## AgFeI4 [C2, no. 5]
HSE06 results
calculated band gap Eg: 2.03 eV

## BaCu2SiTe4 [I222, no. 23]
r2SCAN results
formation enthalpy: -0.57 eV atom⁻¹

## NaAu3ZrTe4 [P-43m]
SevenNet-l3i5 (machine-learned potential) results
cell volume per atom: 32.6 A^3/atom

## chalcopyrite ZnSnSb2
HISS results
calculated band gap Eg: 0.91 eV
experiment: band gap = 0.4 eV

## chalcopyrite CuAlTe2, -2.25% uniaxial strain along [001], other dimensions held
r2SCAN results
hole eff. mass (directional harmonic avg.): 0.311 mₑ
E(ε) − E(0): 3.699 meV/atom
axial stress under uniaxial loading (tensile positive): -1.687 GPa

## Mg3Y3RhCuZn [P-62m, no. 189]
PET-OMat-S (machine-learned potential) results
formation enthalpy: -0.40 eV atom⁻¹

## MgHg2ZnTe4 [P3m1, no. 156]
r2SCAN results
formation enthalpy: -0.48 eV atom⁻¹

## ZnTi2Te4 [C2/m, no. 12]
optB88-vdW results
calculated band gap Eg: 0.00 eV

## InAl3P3As [P3m1], on the lattice of GaAl3P3As
r2SCAN results
calculated band gap Eg: 1.67 eV

## C7H4I2Se [P21/m], on the lattice of C7H4Br2Se
DD-RSH-CAM results
calculated band gap Eg: 1.78 eV

## LaYAl2 [Fm-3m]
PET-OMat-S (machine-learned potential) results
softest optical mode frequency at q = 0 (negative if unstable): 140.4 1/cm

## BaSn2O3 [C2/c, no. 15], at 2 GPa
HSE06 results
calculated direct band gap: 2.232 eV
median optical excitation energy: 5.524 eV

## TlSe-type InGaSe2 [I4/mcm, no. 140], started as I4cm
LDA results
calculated band gap Eg: 0.00 eV

## BeAs2 [C2/c, no. 15]
r2SCAN results
hole eff. mass (directional harmonic avg.): 0.194 mₑ

## Ca4Al2Ge2AsP [Pm, no. 6], on the lattice of Sr4Al2Ge2AsP
r2SCAN results
median optical excitation energy: 2.618 eV

## LaSc3Co4Ge2Si2 [I4mm, no. 107], -3% biaxial strain in the (001) plane, other dimensions held
r2SCAN results
calculated band gap Eg: 0.00 eV

## hcp Al
PET-MAD-S 1.6 (machine-learned potential) results
cell volume per atom: 16.0 A^3/atom
experiment: Al (Fm-3m): volume = 16.41 Å³/atom (diffraction)

## Zr3PtS6Se2 [P3m1]
HSE06 results
remark: doubtful: it includes the strain energy of another functional's geometry
formation enthalpy: -1.38 eV atom⁻¹

## TiPdGe [P-62m, no. 189], +2% uniaxial strain along [1-100]
LDA results
calculated band gap Eg: 0.00 eV

## Ba2ZnO3 [Immm, no. 71], +2% uniaxial strain along [100], other dimensions held
HSE06 results
calculated band gap Eg: 2.16 eV

## Te2SeSO8 [Cm, no. 8], -2.4% uniaxial strain along [100], other dimensions held
MACE-MPA-0 (machine-learned potential) results
E(ε) − E(0): 2.226 meV/atom
axial stress under uniaxial loading (tensile positive): -1.862 GPa

## Ti2Cr2CN3 [Cmm2, no. 35], +1.5% uniaxial strain along [001], other dimensions held
PBEsol results
calculated band gap Eg: 0.00 eV

## Sr2MgBN3 [P4/mmm, no. 123]
MACE-MPA-0 (machine-learned potential) results
cell volume per atom: 16.1 A^3/atom

## In2GaScN4 [Amm2, no. 38]
r2SCAN results
density: 5.830 g/cm^3
nearest-neighbor distance averaged over all atoms: 2.043 Å
a-axis lattice constant: 3.430 Å
length of lattice vector b: 6.907 Å
unit cell dimension c: 9.627 Å
mean distance between the scandium site and the 4 closest atoms: 2.085 Å